| Compound | Symmetry | System | expt. | Functional | Remark | Result |
|---|---|---|---|---|---|---|
| Mo10AlSn | C2/m | - | - | PBEsol | - | incompressibility 243 GPa |
| silver gallium telluride | I-42d | +1.2% shear, axes [100] and [001] | unstrained AgGaTe2 (I-42d): band gap 1.32 eV | HSE06 | - | calculated bandgap 1.2 eV |
| orthorhombic lanthanum indate | - | - | volume 13.97 Å³/atom (295 K, diffraction) | r2SCAN0 | - | average volume per atom 14 Å³ per atom |
| ordered Mg0.5Zn0.5O | R3m | +1% (0001) biaxial strain | - | PBEsol | - | energy relative to the unstrained structure 1.711 meV atom⁻¹; direction-averaged in-plane stress σip (positive for tension) 2.502 GPa |
| ordered Nb0.5Ta0.5Mo2 | Cmmm | +1.5% shear, axes [100] and [001] | - | PBEsol | without LO-TO splitting | ω_max(Γ) 271 cm⁻¹ |
| ordered AgSe0.5S0.5 | Cm | - | - | r2SCAN-L | - | average DOS within approximately ±0.4 eV of the Fermi level 0.409 states/eV per atom; energy relative to the composition-weighted average of AgSe and AgS in their C2/m forms 1.112 meV atom⁻¹ |
| MgYZnGa | F-43m | - | - | LDA | - | average volume per atom 19 Å³ per atom |
| PtAu2 | C2/m | - | - | HSEsol | - | average volume per atom 16 Å³ per atom |
| LaYCN2O2 | P3m1 | 20 GPa | - | vdW-DF-cx | - | average volume per atom 13 Å³ per atom |
| GeHfO4 | Cmmm | - | GeHfO4 (I41/a): bulk modulus 242 GPa | PBEsol | - | incompressibility 233 GPa |
| MgIn3 | I4/mmm | - | - | PBEsol | without LO-TO splitting | ω_max(Γ) 166 cm⁻¹ |
| CrFe4Pt | F-43m | - | - | PET-OMat-S (machine-learned potential) | - | polycrystalline longitudinal elastic wave velocity vl 5.067 km/s; shear sound speed (polycrystalline) 2.963 km/s; Debye temperature derived from elastic moduli 421.8 K |
| CV2 | P-3m1 | uniaxial [11-20] strain of -2.4% | - | MS-B86bl | - | average DOS within approximately ±0.2 eV of the Fermi level 0.402 states/eV per atom; energy relative to the unstrained structure 7.437 meV atom⁻¹; σ (uniaxial, tension positive) -9.974 GPa |
| Ti4MoAl | P4/mmm | - | - | OFR2 | - | formation enthalpy -0.2 eV atom⁻¹ |
| akimotoite (magnesium metasilicate) | - | - | - | r²SCAN | - | lowest zone-center optical phonon frequency (negative if imaginary) 289.6 cm⁻¹ |
| Rb2VF4 | I4/mmm | -1% (001) biaxial strain | - | HSE06 | - | strain component in the direction normal to (001) 0.590 % |
| Ta3Mo2 | R-3m | - | - | PBEsol | - | average DOS within approximately ±0.2 eV of the Fermi level 0.708 states/eV per atom; polycrystalline shear modulus in the Voigt-Reuss-Hill approximation 88.97 GPa; VRH Young's modulus 237.3 GPa; elastic modulus C11 345.5 GPa; elastic modulus C12 187.9 GPa; elastic modulus C13 188.5 GPa |
| CsIF | I4/mmm | - | - | r²SCAN | - | lowest zone-center optical phonon frequency (negative if imaginary) 29.67 cm⁻¹ |
| HfLiZn | P-6m2 | - | - | PET-OMat-S (machine-learned potential) | - | elastic modulus C44 26.59 GPa; νH 0.258; polycrystalline longitudinal elastic wave velocity vl 3.819 km/s; shear sound speed (polycrystalline) 2.180 km/s; Debye temperature derived from elastic moduli 280.5 K |
| NaBC | P63/mmc | +3% (0001) biaxial strain | - | LDA | - | energy relative to the unstrained structure 28.68 meV atom⁻¹; direction-averaged in-plane stress σip (positive for tension) 15.77 GPa |
| PtCu2 | Fm-3m | in the unit cell of PtAl2 | - | r2SCAN+SOC | - | average DOS within approximately ±0.2 eV of the Fermi level 0.411 states/eV per atom |
| cadmium diarsenide | I4122 | -3% (110) biaxial strain | - | PET-OMat-S (machine-learned potential) | - | lowest zone-center optical phonon frequency (negative if imaginary) 41.16 cm⁻¹ |
| anatase-type zirconium dioxide | - | +1.2% (110) biaxial strain | unstrained ZrO2 (cubic, Fm-3m): thermal conductivity 2.09 W/(m K) (ceramic, approximate); unstrained ZrO2 (phase not stated): thermal conductivity 2.1 W/(m K) (ceramic, 298 K), thermal conductivity 1.98 W/(m K) (ceramic) | PET-OMat-S (machine-learned potential) | - | directionally averaged lattice thermal conductivity κL at 300 K 12.52 W/m·K; lattice thermal conductivity perpendicular to the c axis at 300 K 14.83 W/m·K; c-axis component of the lattice thermal conductivity tensor at 300 K 7.906 W/m·K; mean κ_lat of the monoisotopic crystal at T = 300 K 12.63 W/m·K |
| K2NiF4-type Ca2SiO4 | I4/mmm | +3% biaxial strain in the (100) plane | - | MACE-MPA-0 (machine-learned potential) | - | energy relative to the unstrained structure 17.30 meV atom⁻¹; direction-averaged in-plane stress σip (positive for tension) 7.876 GPa |
| HfSc2Mn3Ge3 | Amm2 | - | - | TPSS | - | average DOS within approximately ±0.4 eV of the Fermi level 0.795 states/eV per atom; spin polarisation near the Fermi level -20.12 %; largest atomic spin magnetic moment 2.962 μ_B |
| Nb2W3Mo4 | P-3m1 | - | - | HISS | without LO-TO splitting | ω_max(Γ) 271 cm⁻¹ |
| BaZn | P4/mmm | in the unit cell of BaMg | - | r²SCAN | - | resistivity ρ at 300 K 54 μΩ cm |
| GaAl4PN4 | P1 | - | - | r²SCAN | - | formation enthalpy -1.1 eV atom⁻¹ |
| CdB2SiO6 | R-3 | on the lattice of CdB2GeO6 | - | GAM | - | average electronic part of the relative permittivity 3.349; polarization-averaged long-wavelength refractive index 1.830; birefringence n∥ − n⊥ relative to the optic axis -0.105 |
| MoSi2-type Ti2Pd | I4/mmm | -4.5% biaxial strain in the (100) plane | - | r²SCAN | - | lowest zone-center optical phonon frequency (negative if imaginary) 160.6 cm⁻¹ |
| Hg4SiGe3Te4 | P3m1 | (0001) biaxial strain, ε∥ = -2.25%, ε⊥ = 0 | - | PBEsol | - | lowest zone-center optical phonon frequency (negative if imaginary) 45.04 cm⁻¹ |
| InGa2AlSb4 | P-42m | -1% (001) biaxial strain | - | PBEsol | - | average volume per atom 30 Å³ per atom |